formula & symmetry & system & theory & remark & result & measured \\
\hline
Cd$_2$SSe & - & freestanding sheet & DFT-PBEsol & - & electron affinity 4.51 eV & - \\
CsAgVF6 & Imma & - & DFT (r2SCAN) & - & maximum site-projected spin moment 1.200 μ_B & - \\
hcp Ag & P63/mmc & -0.5% uniaxial strain along [0001] & DFT (LDA) & - & DOS within ~0.2 eV of E$_F$ 0.284 states/eV per atom; energy relative to the unstrained structure 0.179 meV/atom; tension-positive uniaxial stress -0.686 GPa & - \\
Mo$_2$Te$_3$S & - & freestanding sheet, in-plane ε$_{xx}$ = ε$_{yy}$ = +1.2% & DFT (r2SCAN) & doubtful & E$_{vac}$ − E$_{VBM}$ 4.88 eV & - \\
cubic perovskite VCaO$_3$ & - & - & DFT-PBEsol & doubtful & magnetization M 0.05 μB per atom & - \\
Ge$_3$SiO$_8$ & Pmmm & - & DFT-PBEsol & doubtful: it includes the strain energy of another functional's geometry & energy relative to the Immm ordering 9.176 meV/atom & - \\
orthorhombic ScLaO$_3$ & Pnma & ε$_{biax}$ = +1% in the (001) plane & DFT-PBEsol & - & V/N 13.3 Å3/atom & unstrained ScLaO3 (Pnma): volume = 13.31 Å³/atom (diffraction) \\
Ga2AlAs3 & P3m1 & -1.5% biaxial strain in the (0001) plane & PET-OMAD-S+D3(BJ) (machine-learned potential) & - & lowest zone-center optical phonon frequency (negative if imaginary) 48.29 1/cm & - \\
InGa2AlO6 & R3 & +3% uniaxial strain along [1-100] & MACE-MPA-0 (machine-learned potential) & - & energy relative to the unstrained structure 6.500 meV/atom; tension-positive uniaxial stress 6.555 GPa & - \\
Ti$_2$HfSi$_3$C$_6$ & P31m & - & AM05 & - & calculated smallest direct gap 1.115 eV & - \\
CdAl2GeO6 & R3 & +1.5% shear strain between [1-100] and [11-20] & HSE06@PBE & - & calculated band gap E$_g$ 4.18 eV & - \\
lanthanum silver oxide LaAgO$_3$ & Pm$\bar{3}$m & P = 15 GPa & SevenNet-l3i5 (machine-learned potential) & - & V/N 12.8 Å3/atom & - \\